DFT results

At the r2SCAN+U level, orthorhombic W2SrO6 [Pbcn, #60] (temperature: 300) (remark: without scattering by spins) shows a phonon thermal conductivity κph in the direction where it is highest, from the Boltzmann equation with r2SCAN+U at 300 K of 5.98 W m-1 K-1, a directionally averaged isotopically pure lattice thermal conductivity κ_lat at 300 K from the Boltzmann transport equation with r²SCAN+U of 4.37 W m-1 K-1, a lattice thermal conductivity along the a axis at 300 K from the Boltzmann transport equation with r2SCAN+U of 3.20 W m-1 K-1, a lattice thermal conductivity along the b axis at 300 K (BTE, r2SCAN+U) of 3.82 W m-1 K-1 and a κL along c at 300 K (r2SCAN+U, phonon BTE) of 5.98 W m-1 K-1. According to r²SCAN, the (111) surface plane of orthorhombic CdAs [Pbca, #61] has a surface energy of 0.50 J/m^2. According to r²SCAN, monoclinic TaHf3Sc8N12 [C2, #5] has a modulus of rigidity (G) of 184 GPa and a modulus of elasticity of 439 GPa. At the harmonic phonons in HSE06 (as a correction to r2SCAN's) level, cubic LiH (lithium hydride) [F-43m, #216] shows a lowest zone-center optical phonon frequency (HSE06, imaginary shown as negative) of 854 cm⁻¹, an ω_max(Γ) (HSE06, no LO-TO splitting) of 854 cm⁻¹, an ω_min of primitive-cell-doubling phonons (HSE06, negative if imaginary) of 198 cm⁻¹, a largest imaginary phonon frequency (HSE06, given as negative, 0 if none) of 0 cm⁻¹, a HSE06 maximum phonon frequency ω_max of 1173 cm⁻¹ and a HSE06 mean phonon frequency ⟨ω⟩ of 634 cm⁻¹. Measurements on LiH (Fm-3m) find a highest zone-centre phonon of 592 cm⁻¹ (zone-centre TO phonon). At the r2SCAN+rVV10 level, Si2SbAs3 [Pbam] shows a volume per atom of 24.5 Å³/atom. According to Meep, on r2SCAN, tetragonal Ru5MgSc4 [P4/mmm, #123] has a wire grid polariser extinction ratio (ER) at 365 nm of 33.4 dB and a wire-grid pass-axis transmission (365 nm) of 64 %. At the r2SCAN, intrinsic part, bands filled at 300 K level, rhombohedral Bi17As2 [R3, #146] shows a r²SCAN intrinsic SHC for a spin current polarized along its flow direction of 168 ħ/e S/cm and a spin-Hall conductivity (SHC) at the r²SCAN level of 899 ħ/e S/cm. At the r²SCAN level, Mg13HgSi7 [R3] shows a modulus of rigidity (G) of 49 GPa and a modulus of elasticity of 114 GPa.